DFT results

crystal	symmetry	case	functional	result	observed
CuBaF₄	Cmc2₁, orthorhombic	under biaxial strain of +3% in the (001) plane	PBE	a-axis length 4.427 Å; b-axis lattice constant 15.08 Å; unit-cell edge length c 5.605 Å; D_calc 4.913 g/cm³; average nearest-neighbor distance 2.131 Å; smallest first-neighbour distance of copper 1.964 Å	CuBaF4 (Cmc21): a = 4.476, b = 13.972, c = 5.551 Å (on the paper's own axes)
Ga₄TeSe₂S	P3m1, trigonal	-	PBE+D3(BJ)	a-axis length 3.812 Å; unit-cell edge length c 15.84 Å; D_calc 4.968 g/cm³; average nearest-neighbor distance 2.466 Å	-
Si₂GeSn	P-4m2, tetragonal	under biaxial strain of +1.5% in the (001) plane	PBE	a-axis length 4.187 Å; unit-cell edge length c 5.784 Å; D_calc 4.053 g/cm³; average nearest-neighbor distance 2.517 Å; smallest first-neighbour distance of silicon 2.488 Å; distance from silicon to the furthest atom in its first coordination sphere 2.603 Å	-
cubic TiH₂	-	-	PBEsol	a-axis length 4.376 Å; D_calc 3.954 g/cm³; average nearest-neighbor distance 1.895 Å; smallest separation between any titanium atom and another atom 1.895 Å	a = 4.454 Å (high-temperature form, above 37 C), density 3.75 g/cm³ (fcc)
Cd₂BaCSe	P3m1, trigonal	-	PBE	a-axis length 4.276 Å; unit-cell edge length c 7.701 Å; D_calc 6.171 g/cm³; average nearest-neighbor distance 2.600 Å; smallest first-neighbour distance of selenium 2.838 Å; distance from selenium to the furthest atom in its first coordination sphere 2.838 Å	-
GaIn₂As₂Sb	Cm, monoclinic	under biaxial strain of -0.8% in the (100) plane	r²SCAN	a-axis length 14.37 Å; b-axis lattice constant 4.277 Å; unit-cell edge length c 6.068 Å; D_calc 5.595 g/cm³; average nearest-neighbor distance 2.558 Å; smallest first-neighbour distance of arsenic 2.452 Å	-
NiPt₃Si₄	Cmc2₁, orthorhombic	under biaxial strain of -3% in the (001) plane	PBEsol	a-axis length 6.841 Å; b-axis lattice constant 11.39 Å; unit-cell edge length c 5.643 Å; D_calc 11.42 g/cm³; average nearest-neighbor distance 2.342 Å; smallest first-neighbour distance of nickel 2.307 Å	-
LiKO₈I₂	R-3m, rhombohedral	at 5 gigapascals	PBEsol	a-axis length 5.524 Å; unit-cell edge length c 18.69 Å; D_calc 4.315 g/cm³; average nearest-neighbor distance 1.880 Å; smallest first-neighbour distance of lithium 2.252 Å; distance from lithium to the furthest atom in its first coordination sphere 2.252 Å	-
Ag2PdGe	P3m1	at 5 GPa	PBE	a-axis length 2.953 Å; unit-cell edge length c 8.722 Å; D_calc 9.955 g/cm³; average nearest-neighbor distance 2.683 Å; mean distance d_avg of the 12 nearest atoms from the Pd site 2.822 Å	-
Zr2PO	R-3m	at 7.5 GPa	PBEsol	a-axis length 3.415 Å; unit-cell edge length c 16.89 Å; D_calc 6.700 g/cm³; average nearest-neighbor distance 2.368 Å; mean distance d_avg of the 6 nearest atoms from the P site 2.549 Å	-
Ge₃Si₇	Imm2, orthorhombic	-	PBEsol	a-axis length 3.889 Å; b-axis lattice constant 3.891 Å; unit-cell edge length c 27.45 Å; D_calc 3.313 g/cm³; average nearest-neighbor distance 2.370 Å; smallest first-neighbour distance of silicon 2.358 Å	-
AlBN₂	Pmc2₁, orthorhombic	uniaxial strain ε = +1% along [100]	PBEsol	a-axis length 2.845 Å; b-axis lattice constant 5.007 Å; unit-cell edge length c 4.549 Å; D_calc 3.373 g/cm³; average nearest-neighbor distance 1.660 Å; smallest first-neighbour distance of aluminum 1.845 Å	-
CuO	P4₂/mmc, tetragonal	uniaxial strain ε = +2% along [110]	PBE	a-axis length 2.954 Å; unit-cell edge length c 5.145 Å; D_calc 5.889 g/cm³; average nearest-neighbor distance 1.959 Å; smallest first-neighbour distance of oxygen 1.959 Å; distance from oxygen to the furthest atom in its first coordination sphere 1.959 Å	unstrained CuO (monoclinic, C2/c): density 6.4 g/cm³ (298 K)
W2Mo2S7Se	Pm	-3% uniaxial strain along [010]	PBE+D3(BJ)	a-axis length 5.516 Å; b-axis lattice constant 3.073 Å; unit-cell edge length c 12.25 Å; D_calc 6.900 g/cm³; average nearest-neighbor distance 2.399 Å; smallest first-neighbour distance of tungsten 2.386 Å	-
B2 MoW	-	uniaxial strain ε = -1.5% along [111]	PBEsol	a-axis length 3.138 Å; D_calc 15.04 g/cm³; average nearest-neighbor distance 2.682 Å; smallest first-neighbour distance of molybdenum 2.682 Å; distance from molybdenum to the furthest atom in its first coordination sphere 2.730 Å; mean lateral strain ε_lat 0.473 %	-
TaNb₂VO₈	P2/m, monoclinic	uniaxial strain ε = -2% along [100]	PBE	a-axis length 4.746 Å; b-axis lattice constant 2.974 Å; unit-cell edge length c 9.816 Å; D_calc 6.541 g/cm³; average nearest-neighbor distance 1.974 Å; smallest first-neighbour distance of vanadium 1.973 Å	-
NiCo₄Rh	P3m1, trigonal	-	PBEsol	a-axis length 2.517 Å; unit-cell edge length c 12.12 Å; D_calc 9.924 g/cm³; average nearest-neighbor distance 2.448 Å; smallest first-neighbour distance of rhodium 2.517 Å; distance from rhodium to the furthest atom in its first coordination sphere 2.593 Å	-
AlGa₂InO₆	R3, rhombohedral	-	PBEsol	a-axis length 5.069 Å; unit-cell edge length c 13.59 Å; D_calc 6.215 g/cm³; average nearest-neighbor distance 1.932 Å; smallest first-neighbour distance of gallium 1.944 Å; distance from gallium to the furthest atom in its first coordination sphere 2.104 Å	-
Au4VO4	I-42m	-	PBEsol	a-axis length 8.154 Å; unit-cell edge length c 4.027 Å; D_calc 11.20 g/cm³; average nearest-neighbor distance 1.957 Å; smallest first-neighbour distance of oxygen 1.733 Å; distance from oxygen to the furthest atom in its first coordination sphere 1.733 Å	-
NiCoRu₂Si₈	Cm, monoclinic	uniaxial strain ε = +1% along [010]	PBEsol	a-axis length 12.43 Å; b-axis lattice constant 3.801 Å; unit-cell edge length c 6.948 Å; D_calc 5.531 g/cm³; average nearest-neighbor distance 2.313 Å; smallest first-neighbour distance of silicon 2.255 Å	-
SiSn	P63mc	-	PBE	a-axis length 4.276 Å; unit-cell edge length c 7.042 Å; D_calc 4.372 g/cm³; average nearest-neighbor distance 2.622 Å; smallest first-neighbour distance of silicon 2.622 Å; distance from silicon to the furthest atom in its first coordination sphere 2.636 Å	-
MnNaO₂	P-1, triclinic	-	PBEsol	a-axis length 2.831 Å; b-axis lattice constant 3.177 Å; unit-cell edge length c 5.512 Å; D_calc 4.270 g/cm³; average nearest-neighbor distance 2.013 Å; smallest first-neighbour distance of sodium 2.339 Å	MnNaO2 (β, Pmmn): density 4.2 g/cm³
Ga₄B₃P₇	Cm, monoclinic	-	PBE	a-axis length 15.85 Å; b-axis lattice constant 3.566 Å; unit-cell edge length c 8.828 Å; D_calc 3.804 g/cm³; average nearest-neighbor distance 2.112 Å; conventional-cell β 112.5 degrees	-
Eu3Ni3Sb4	I-43d	-	PBE+U	a-axis length 9.790 Å	-